First-principles data

rock-salt PbSe [Fm-3m]
functional: HSE
calculated least direct gap: 0.72 eV
calculated band gap with spin-orbit coupling: 0.15 eV
experiment: smallest direct gap 0.29 eV (rocksalt, 300 K, direct), band gap 0.27 eV (powder, diffuse reflectance)

ScMgIn [P63/mmc]
functional: r2SCAN+rVV10
bulk modulus: 64 GPa

Co3Pd4 [R-3m]
functional: GGA-PBEsol
formation energy: 0.08 eV per atom

Mg4Te3Se [P-4m2]
functional: Boltzmann equation in r2SCAN+rVV10
share of the lattice thermal conductivity that is tunnelling between modes at 300 K by the Boltzmann equation in r2SCAN: 1.00 %
ratio of the best direction's lattice thermal conductivity to the worst's at 300 K by the Boltzmann equation in r2SCAN: 1.23
lattice thermal conductivity in its worst direction at 300 K by the Boltzmann equation in r2SCAN: 8.67 W/(m K)
mean width of the phonons, as a share of their frequency, at 300 K by the Boltzmann equation in r2SCAN: 0.80 %
mean lattice thermal conductivity in r2SCAN with dispersion forces at 300 K: 10.02 W/(m K)

Sc3Ni2 [I4/mmm]
functional: anisotropic Eliashberg theory in r2SCAN
superconducting temperature by anisotropic Eliashberg theory in r2SCAN: 0.2 K

Nb2Ru6B [Fm-3m], (110) surface
functional: r2SCAN+rVV10
work function: 4.29 eV

Ag3ZnIn (010) [P-1]
functional: r²SCAN
work function: 4.47 eV

PtSi3P2 [P1]
functional: r2SCAN, static, by perturbation theory
largest static d for like polarisations: 130.02 pm/V
powder-averaged static d: 59.859 pm/V

Ta5Al3C [P6_3/mcm]
functional: r²SCAN
spin polarisation of the current, negative for the minority spin: 0.00 %
lowest plasma frequency of any direction: 2.39 eV
highest plasma frequency of any direction: 3.68 eV
resistivity times mean free path: 26.2 10⁻¹⁶ Ω m²
resistivity times mean free path, along the best axis: 16.9 10⁻¹⁶ Ω m²
resistivity times mean free path, along the worst axis: 36.0 10⁻¹⁶ Ω m²

HfSe3 [P2_1/m]
functional: r2SCAN+rVV10
lattice thermal conductivity along a at 300 K by the Boltzmann equation in r2SCAN: 4.42 W/(m K)
lattice thermal conductivity along b at 300 K by the Boltzmann equation in r2SCAN: 8.01 W/(m K)
lattice thermal conductivity along c at 300 K by the Boltzmann equation in r2SCAN: 0.91 W/(m K)
free path beyond which half of the heat is carried at 300 K by the Boltzmann equation in r2SCAN: 37.6 nm
mean lattice thermal conductivity with one isotope of each element at 300 K by the Boltzmann equation in r2SCAN: 4.48 W/(m K)
share of the heat-carrying phonons' scattering that is by four-phonon collisions at 300 K by the Boltzmann equation in r2SCAN: 12.2 %

TiSn2O4 [P4_2/mbc]
functional: HSE
calculated band gap: 1.96 eV
experiment: band gap 1.5 eV (powder, surface photovoltage spectroscopy)

Bi2IrO6 [P4_2/mnm]
functional: Meep, on r2SCAN
wire grid's extinction ratio at 248 nm: 23.4 dB
wire grid's transmittance at 248 nm: 50 %

AlAsO3 [R-3]
functional: G₀W₀@r2SCAN, with spin-orbit coupling where it matters, averaged at 300 K, over all directions
mean hole mass by G0W0: 1.247 mₑ

Na2Sr3P4 [P2_1/c]
functional: AMSET without the carriers' screening of phonons (r2SCAN's bands fitted to HSE06's, with spin-orbit coupling)
share of polar phonons in the pure crystal's scattering of holes at 600 K: 91 %
ratio of the best axis's peak power factor with holes at 600 K by AMSET to the worst axis's at that doping: 19.3
peak power factor with holes at 600 K by AMSET along the best axis: 4.1 μW/(cm K²)
conductivity with 10¹⁹ holes per cm³ at 600 K by AMSET: 5 S/cm
mobility with 10¹⁹ holes per cm³ at 600 K by AMSET: 3 cm²/(V s)

VO2 [C2]
functional: HSE
volume: 11.4 Å³ per atom
experiment: VO2 (P21/c): volume 9.84 Å³/atom (diffraction)

Ba-I
functional: r2SCAN+rVV10
magnetic moment: 0.00 μB per atom

ScCuSi [P-62m]
functional: r2SCAN with the coupling to phonons
Sommerfeld coefficient γ in r2SCAN, with any correction for spin-orbit coupling: 1.30 mJ/(mol K²)

Ni11NbO8(BO3)4 [C2/c]
functional: r2SCAN+U
formation energy: -1.82 eV per atom

Ti3Sn7O20 [Cmmm], gap: HSE06, wavelength: 234, period: 94, width: 28, height: 142
functional: r2SCAN with the gap of HSE06, with independent particles
film's refractive index n at 234 nm: 3.05
film's extinction coefficient k at 234 nm: 0.57

Ga3AlN4 [Pm]
functional: r2SCAN with the gap of HSE06, with independent particles
film's extinction coefficient k at 532 nm: 0.00
film's refractive index n at 532 nm: 2.23

HfNi2Al5 [I4/mmm]
functional: r2SCAN+rVV10
shear modulus: 97 GPa
Young's modulus: 235 GPa

Ti2SnO6 (100) [Pnnm]
functional: r²SCAN
surface energy: 1.04 J/m²

Zr2Se3 [R-3], (2-1-16) surface
functional: r²SCAN
work function: 3.90 eV

YIr2Ga2 [P4/nmm]
functional: r²SCAN
bulk modulus: 155 GPa